Formula & Symmetry & Case & Method & Remark & Highest phonon wavenumber at q = 0 (without LO–TO splitting) [cm⁻¹] & experimental value \\
\hline
WRu$_{2}$Ni & I4/mmm, No. 139 & - & PET-OMat-S (machine-learned potential) & without LO-TO splitting & 217 & - \\
RuPdNi$_{2}$ & P4/mmm, No. 123 & - & PET-OMat-S (machine-learned potential) & without LO-TO splitting & 238 & - \\
La$_{2}$AgIn$_{3}$ & P3m1, No. 156 & under 4.5 GPa pressure & PET-MAD-S 1.6 (machine-learned potential) & without LO-TO splitting & 174 & - \\
La$_{2}$Cd$_{4}$Zn$_{2}$GaSn & C222, No. 21 & fixed La$_{2}$Au$_{4}$Zn$_{2}$GaSn cell & r2SCAN & without LO-TO splitting & 224 & - \\
HgZn$_{3}$Se$_{2}$Te$_{2}$ & R3m, No. 160 & uniaxial [1-100] strain of +1% & Stillinger-Weber (force field) & without LO-TO splitting & 310 & - \\
NbW3Al4 & Pm & on the lattice of Ti3NbAl4 & MACE-MPA-0 (machine-learned potential) & without LO-TO splitting & 276 & - \\
hcp cobalt metal & - & +2% strain along [1-100], no Poisson relaxation & PBEsol & without LO-TO splitting & 256 & - \\
AlIn2Se2O2 & C2/m & - & HSE06 & without LO-TO splitting & 616 & - \\
NiPt & R-3m & +2.25% biaxial strain in the (10-10) plane & PBEsol & without LO-TO splitting & 234 & - \\
scheelite-type scandium orthovanadate & I4$_{1}$/a, No. 88 & biaxially strained by -1.5% in the (001) plane & r²SCAN+D3(BJ) & without LO-TO splitting & 861 & unstrained ScVO4 (I41/a): highest zone-centre phonon = 826.1 cm⁻¹ (powder, Raman) \\
Ca$_{6}$InGaO$_{2}$ & Fm-3m, No. 225 & under 4 GPa pressure & PBEsol & without LO-TO splitting & 364 & - \\
Pd$_{5}$AuAg$_{2}$ & P2/m, No. 10 & - & r2SCAN & without LO-TO splitting & 205 & - \\
MgZn$_{4}$Se$_{3}$Te$_{2}$ & R3m, No. 160 & biaxially strained by -2% in the (0001) plane & PBEsol & without LO-TO splitting & 320 & - \\
Cd$_{4}$MgSe$_{2}$Te$_{3}$ & Imm2, No. 44 & - & PBEsol & without LO-TO splitting & 279 & - \\
Hf$_{2}$PtSe$_{3}$Te$_{3}$ & Cm, No. 8 & uniaxial [010] strain of -3% & r²SCAN+D3(BJ) & without LO-TO splitting & 222 & - \\
Sr$_{2}$SBr$_{2}$ & R-3m, No. 166 & - & vdW-DF3-opt2 & without LO-TO splitting & 228 & - \\
GaSnSb & P-3m1, No. 164 & uniaxial [1-100] strain of -1.5% & r2SCAN & without LO-TO splitting & 245 & - \\
TaAu5 & P-62m & - & PET-MAD-S 1.6 (machine-learned potential) & without LO-TO splitting & 152 & - \\
WSi & P4/nmm, No. 129 & uniaxial [100] strain of -1% & HSE06 & without LO-TO splitting & 401 & - \\
HfPdZn$_{4}$ & P4/mmm, No. 123 & - & PBEsol & without LO-TO splitting & 195 & - \\
CoSn2I6 & C2/m & - & rVV10 & without LO-TO splitting & 143 & - \\
Na$_{3}$Br$_{2}$Cl & Cmcm, No. 63 & - & SevenNet-l3i5 (machine-learned potential) & without LO-TO splitting & 206 & - \\
ordered Sn$_{0.5}$Ge$_{0.5}$Se$_{2}$ & C2, No. 5 & uniaxial [100] strain of -3% & r2SCAN & without LO-TO splitting & 282 & - \\
Ca$_{2}$AsPS$_{6}$ & R3, No. 146 & biaxially strained by +1% in the (0001) plane & MACE-MPA-0+D3(BJ) (machine-learned potential) & without LO-TO splitting & 512 & - \\
FeSi-type ruthenium monosilicide & - & uniaxial [110] strain of +0.5% & HSE06 & without LO-TO splitting & 459 & - \\
wolframite nickel tungsten oxide & - & - & r2SCAN & not the ground state; without LO-TO splitting & 876 & highest zone-centre phonon = 892 cm⁻¹ (monoclinic wolframite, single crystal, 300 K, polarized Raman scattering) \\
MgLi$_{2}$SiSe$_{4}$ & Pmn2$_{1}$, No. 31 & - & HSE06 & without LO-TO splitting & 450 & - \\
H$_{4}$GeNCl$_{3}$ & R3, No. 146 & under 2 GPa pressure & rVV10 & without LO-TO splitting & 3270 & - \\
CdBe$_{3}$Se$_{3}$Te & R3m, No. 160 & - & PBEsol & without LO-TO splitting & 534 & - \\
La$_{6}$N$_{4}$SeS & C2/m, No. 12 & - & MACE-MPA-0 (machine-learned potential) & without LO-TO splitting & 317 & - \\
BaTa2O6 & P4/mmm & - & r2SCAN & without LO-TO splitting & 889 & - \\
Pb$_{2}$Sn$_{2}$S$_{3}$Se & R-3m, No. 166 & - & r2SCAN & without LO-TO splitting & 232 & - \\